Calculated properties

HSE06 run on NaCl-type strontium monoxide (remark: without LO-TO splitting) finished: maximum zone-center phonon frequency (no LO-TO splitting) = 207 cm⁻¹ [lab value: highest zone-centre phonon = 224 cm⁻¹]